Computed values

LaFeO3 (Pm-3m) | LDA (VWN) | average DOS within approximately ±0.2 eV of the Fermi level: 0.496 states/eV per atom | DOS spin polarization near E$_{F}$: -64.65 % | maximum spin magnetic moment on a single atom: 2.301 μ_B [measured: LaFeO3 (orthorhombic perovskite, Pnma): ordered moment 3.9 μB (for Fe)]